Simulation summary

## Li4Zn4As3P (space group P-43m), Si substituting for P, 1 in 4
PBE+D3 results
remark: doubtful: it includes the strain energy of another functional's geometry
substitution energy: 1.6 eV

## (100)-oriented monoclinic AlGaO$_{3}$ surface, 10.4 Å thick film
revPBE results
ionization potential: 6.8 eV

## orthorhombic Au$_{3}$Bi (space group Pmmn)
MACE-MPA-0 (machine-learned potential) results
formation energy: 0.0 eV per atom

## hexagonal ordered W$_{0.5}$Mo$_{0.5}$N (space group P6$_{3}$/mmc), substitutional O impurity at the N site ($\mathrm{O_{N}}$), substituted fraction x = 1/16
LDA results
density of states within about 0.4 eV of the Fermi level: 0.408 states/eV per atom

## TaSeTe (space group R3m), sheet, 2 layers
PBE+D3(BJ) results
density of states within about 0.2 eV of the Fermi level: 0.886 states/eV per atom

## (110)-oriented zinc-blende Si$_{0.5}$Ge$_{0.5}$ surface, H-capped slab of thickness 9.8 Å
LDA results
calculated band gap: 1.0 eV
experiment: Si0.5Ge0.5 (alloy, amorphous): optical gap = 1.43 eV (film, hydrogenated a-Si,Ge:H, about 50 at.% Ge, magnetron sputtered, Tauc plot)

## cubic niobium (space group Im$\bar{3}$m)
MACE-MPA-0 (machine-learned potential) results
volume: 18 Å³ per atom
experiment: volume = 18.56 Å³/atom (diffraction)

## delta-tungsten carbide, neutral interstitial N atom ($\mathrm{N_{i}}$), (0001) biaxial strain ε = -1.5%, 36-atom cell, relative to the pure elements
GGA-PBEsol results
formation energy: 4.3 eV

## Sn2GePb (space group P3m1)
r²SCAN+rVV10 results
calculated band gap: 0.0 eV

## GeBiInTe$_{4}$, 2D form, +1% in-plane biaxial strain
PBE0 results
calculated widest gap near the Fermi level: 1.467 eV
calculated gap between filled and empty levels: 1.467 eV

## hexagonal LaVGe$_{3}$ (space group P6$_{3}$/mmc), substitutional Ba impurity at the La site ($\mathrm{Ba_{La}}$), substituted fraction x = 1/6
WC results
density of states within about 0.4 eV of the Fermi level: 0.467 states/eV per atom

## orthorhombic WTiO$_{4}$ (space group Pmmm)
GGA-PBEsol results
volume: 11 Å³ per atom

## tetragonal GaBAs$_{2}$ (space group P$\bar{4}$m2)
LDA results
volume: 17 Å³ per atom

## rhombohedral Bi$_{3}$Se$_{4}$ (space group R$\bar{3}$m)
PBE+D3(BJ) results
density of states within about 0.2 eV of the Fermi level: 0.393 states/eV per atom

## (110)-oriented tetragonal PtNi$_{3}$Al$_{4}$ surface (space group P4/mmm), 8.2 Å thick film
LDA results
density of states within about 0.2 eV of the Fermi level: 0.422 states/eV per atom

## (010)-oriented monoclinic ordered In$_{0.5}$Al$_{0.5}$P surface (space group Cm), 6.0 Å thick film
PBE+D3(BJ) results
calculated band gap: 1.3 eV
experiment: In0.5Al0.5P (alloy, F-43m): smallest direct gap = 2.69 eV (film, 5 K)

## Na8IrPtO8 (space group P4/m)
SevenNet-0 (machine-learned potential) results
formation energy: -1.2 eV per atom

## (100)-oriented tetragonal CuBiOTe surface (space group P4/nmm), 8.0 Å thick film
PBE+D3(BJ) results
ionization potential: 3.7 eV

## rhombohedral Sc$_{2}$In$_{3}$Al$_{2}$N$_{7}$ (space group R3m), substitutional O impurity at the N site ($\mathrm{O_{N}}$) (site 2 of 7), x_O = 14.3%
r²SCAN results
lattice constant a: 3.140 Å
lattice constant c: 56.21 Å
change in volume per atom: 3.141 %

## WSeS, As substituting for Se in a sheet, 25% As
GGA-PBEsol results
remark: doubtful
work function: 5.4 eV

## (101)-oriented tetragonal NaGaSe$_{2}$ surface (space group I4/mcm), 9.9 Å thick film
PBE+D3(BJ) results
ionization potential: 5.4 eV

## monoclinic HfO2 (space group P21/c), W substituting for Hf, 1 in 8
r²SCAN results
net spin moment of the cell: 2 μB
largest spin moment on one atom: 0.892 μB

## monoclinic HfTi$_{2}$NbN$_{4}$ (space group C2/m)
WC results
density of states within about 0.4 eV of the Fermi level: 0.394 states/eV per atom

## germanium telluride, (11$\bar{2}$0) surface slab, with a thickness of about 13 Å
PBE0@PBE results
electron affinity: 3.7 eV